Calculated properties

According to AM05, cubic BaSnO3 in Pm-3m (remark: doubtful) has a mean clamped-ion dielectric constant of 4.837 and a direction-averaged n(0) of 2.199. In the lab, it shows an electronic permittivity of 4.3 (cubic perovskite, single crystal, 300 K, spectroscopic ellipsometry) and a refractive index of 1.94 (cubic perovskite, single crystal, at 1000 nm).
According to DFT-PBEsol, strontium zirconate (SrZrO₃) in C2/m, monoclinic has a mean clamped-ion dielectric constant of 4.079 and a direction-averaged n(0) of 2.020.